DFT results

RS-DDH predicts that C6 Co1 Cu3 N6 in P3̄1m has a theoretical band-gap energy of 4.9 eV.
B3PW91 gives Mg4 Pb2 S1 Se5 in P3m1 (at the lattice parameters of Pb₂Cd₄SSe₅) a theoretical band-gap energy of 2.1 eV.
HSE06 gives Cu3Se2 in R32 a theoretical band-gap energy of 0.0 eV.
PBEsol predicts that Fe2 Pt4 S3 Se1 in Cm has a theoretical band-gap energy of 0.0 eV.
LDA predicts that La3 Nb1 O7 in Pnma has a theoretical band-gap energy of 3.0 eV. Measurements on La3 Nb1 O7 (phase not stated) find a band gap of 3.9 eV (powder).
evGW@r2SCAN gives Cu4Zr2Te5S in Cm (+3% biaxial strain in the (001) plane) a theoretical band-gap energy of 0.8 eV.
GAM predicts that Cl6 Fe1 Tl1 in R3̄ (uud state) has a theoretical band-gap energy of 0.8 eV.
HSE06 gives Ba2RuNbO6 in P4/mmm (P4/mmm order with 67% unlike pairs) (remark: doubtful: the k-mesh, or the interpolation on it, may be too coarse) a theoretical band-gap energy of 0.0 eV.
HSE06@PBE gives Ba1 O6 Sn1 Zr2 in Amm2 a theoretical band-gap energy of 4.5 eV.
PBEsol gives Ir5NiCu4 in P3m1 a theoretical band-gap energy of 0.0 eV.
PBEsol+SOC gives Ni3 Rh1 in Pmmn a theoretical band-gap energy of 0.0 eV.
HSE06 gives Be4 Hg1 S1 Se4 in R3m a theoretical band-gap energy of 1.6 eV.
LDA predicts that A15 Mo3Ge in Pm-3n (at 3 GPa) has a theoretical band-gap energy of 0.0 eV. Experiment gives Mo3Ge (Pm-3n) at ambient pressure a band gap of 0 eV (a metal, no gap).
PBEsol gives Mn in P63/mmc (at 10 GPa) a theoretical band-gap energy of 0.0 eV. As measured, Mn (β, P4132) at ambient pressure has a band gap of 0 eV (metallic, no gap).
PBEsol+D3 predicts that alpha-CO in P213 has a theoretical band-gap energy of 5.7 eV.
HSE06+D3 gives CBrN in Pmmn (at 1.5 GPa) a theoretical band-gap energy of 6.3 eV.